First-principles data

With DFT (PBEsol), we obtain for ordered SnSe0.25S1.75 [No. 160] a mean atomic volume of 24 A^3/atom.
With DFT (PBE), we obtain for Cs2PbSnICl5 [Pmmm] a mean atomic volume of 39 A^3/atom.
Calculations on Ga3Zr [No. 139] with DFT-LDA yield a mean atomic volume of 16 A^3/atom. In experiments on Ga3Zr (I4/mmm), the volume is 17.21 Å³/atom (diffraction).
With PET-OMat-S (machine-learned potential), we obtain for BiSb3Se3Te3 [No. 8] a mean atomic volume of 33 A^3/atom.
With DFT (PBE), we obtain for ZnGeN2 [No. 160] a mean atomic volume of 12 A^3/atom. In the lab, ZnGeN2 (Pna21) shows a volume of 11.40 Å³/atom (diffraction).
Calculations on ordered In0.5Ga0.5As0.75Sb0.25 [No. 8] with SevenNet-l3i5 (machine-learned potential) yield a mean atomic volume of 28 A^3/atom.
Calculations on monoclinic Ga2S3 [Cc] with DFT-LDA yield a mean atomic volume of 21 A^3/atom. Measurements on it find a volume of 21.34 Å³/atom (294 K, diffraction).
With GFN1-xTB (tight binding), we obtain for paraguanajuatite (Bi2Se3) a mean atomic volume of 26 A^3/atom. In the lab, Bi2Se3 (R-3m) shows a volume of 28.38 Å³/atom (diffraction).
Calculations on WC-type NbN [P-6m2] with DFT (PBEsol) yield a mean atomic volume of 11 A^3/atom. Experiment gives it a volume of 10.44 Å³/atom (diffraction).
Calculations on Al4BSb3As2 [Cm] with DFT (PBEsol) yield a mean atomic volume of 24 A^3/atom.
Calculations on ordered Mg0.5Zn0.5Ga0.5Al1.5O4 [No. 160] with SevenNet-0 (machine-learned potential) yield a mean atomic volume of 10 A^3/atom.
Calculations on In8Ag3Ni [No. 89] with SevenNet-0 (machine-learned potential) yield a mean atomic volume of 22 A^3/atom.